Compound, Symmetry, System, Method, Result, measured
CoPtB, Ima2, on the lattice of CoNiB, BLYP, density of states within about 0.2 eV of the Fermi energy 0.775 states/eV per atom, -
TiAl2PbO6, #164, constrained to the PbAl2SiO6 lattice, PBE+D3(BJ), calculated bandgap 0.0 eV, -
Sn2Mn3Sc3, #187, -, revTPSS, density of states within about 0.2 eV of the Fermi energy 0.796 states/eV per atom; electron spin polarization in an energy window around EF -40.16 %; maximum local spin moment 3.378 Bohr magnetons, -
Al2AsSb, P-4m2, -, GW (G0W0 from PBE), calculated smallest direct gap 1.123 eV, -
In5P3Bi2, #119, -, DFT (PBEsol), formation energy 0.0 eV per atom, -
Mo3WSe8, -, sheet, HSEsol, valence band maximum below the vacuum level 5.5 eV, -
Cu3Ni2, #12, "(001) biaxial strain, ε = -3%", DFT-LDA, volume per atom 10 Å^3/atom, -
WGeSi, I4mm, +2% biaxial strain in the (001) plane, DFT (PBE), density of states within about 0.2 eV of the Fermi energy 0.158 states/eV per atom; Fermi velocity averaged over the Fermi surface 4.610 10⁵ m/s; total energy per atom referenced to zero strain 15.35 meV per atom; mean in-plane stress σ∥ (positive = tensile) 8.236 GPa, -
Nb2Ti3C2N3, #160, "+2.25% (0001) biaxial strain, out-of-plane dimension fixed", DFT (PBE), density of states within about 0.2 eV of the Fermi energy 0.423 states/eV per atom; total energy per atom referenced to zero strain 19.49 meV per atom; mean in-plane stress σ∥ (positive = tensile) 13.17 GPa, -
NiFe4, #69, "(001) biaxial strain, ε = -2%", DFT (PBEsol), lattice constant a 2.773 Å; length of lattice vector b 3.831 Å; c-axis length 19.88 Å; D_calc 8.869 g/cm³; mean nearest-neighbour (NN) spacing 2.365 Å; smallest first-neighbour distance of iron 2.365 Å, -
pyrite-type NiS2, Pa-3, +1% biaxial strain in the (001) plane, DFT (PBEsol), D_calc 4.800 g/cm³; mean nearest-neighbour (NN) spacing 2.156 Å; smallest first-neighbour distance of nickel 2.300 Å; first-shell Ni bond distance (max.) 2.345 Å; ε⊥ (normal to the (001) plane) -0.967 %, "unstrained NiS2 (vaesite, pyrite type, Pa-3): density 4.45 g/cm³ (X-ray density from cell)"
cubic perovskite BaLiF3, -, -, PBE+D4, calculated bandgap 6.6 eV, "optical gap 10.08 eV (single crystal, VUV absorption edge)"
CdMnTe2, #160, FM state, DFT (PBEsol), net spin moment 1.2 μB per atom, -
Bi2GaIn, #123, -, MS2, density of states within about 0.2 eV of the Fermi energy 0.546 states/eV per atom; Fermi velocity averaged over the Fermi surface 9.486 10⁵ m/s, -
Mo4WC5, #38, "(001) biaxial strain, ε = +0.8%", MACE-MPA-0 (machine-learned potential), volume per atom 10 Å^3/atom, -
Co2SrAs2, #139, strained +4.5% in shear between [001] and [110], r2SCAN meta-GGA, net spin moment 0.2 μB per atom, -